Calculated properties

r²SCAN+SOC predicts that Cu2Ti4SbP5 (space group Fmm2) has a volume per atom of 15.3 Å³/atom.
PET-MAD-S 1.6 (machine-learned potential) gives orthorhombic LiSi2P3 (space group #44) a volume per atom of 19.1 Å³/atom.
MACE-MPA-0 (machine-learned potential) gives rhombohedral Na2HfWO6 (space group #148) a volume per atom of 12.5 Å³/atom.
HISS+SOC gives CaBiSe3 (space group C2/m) a volume per atom of 31.4 Å³/atom.
r2SCAN gives cubic LiMoOsAl (space group #216) ((001) biaxial strain, ε = +2.4%) a volume per atom of 14.1 Å³/atom.
HISS predicts that tetragonal Au2InSn2Sb (space group #115) has a volume per atom of 25.0 Å³/atom.
r2SCAN gives monoclinic CGe (space group #12) a volume per atom of 12.1 Å³/atom.
LDA gives YCo3B2 (space group P6/mmm) (at 20 GPa) a volume per atom of 9.6 Å³/atom. When YCo3B2 (P6/mmm) at ambient pressure is measured, the volume is 11.11 Å³/atom (diffraction).
PET-OMat-S (machine-learned potential) predicts that tetragonal TaNi6Sn (space group #123) ((110) biaxial strain, ε = -1%) has a volume per atom of 12.5 Å³/atom.
SG4 predicts that hexagonal TaRuCo (space group #194) (under an applied pressure of 6 GPa) has a volume per atom of 13.2 Å³/atom.
SG4 predicts that rhombohedral zinc silicon arsenide (space group #160) ((11-20) biaxial strain, ε = +2%) has a volume per atom of 21.9 Å³/atom.
PET-OMAD-S+D3(BJ) (machine-learned potential) predicts that monoclinic SnBrI3 (space group #4) (under an applied pressure of 2 GPa) has a volume per atom of 33.5 Å³/atom.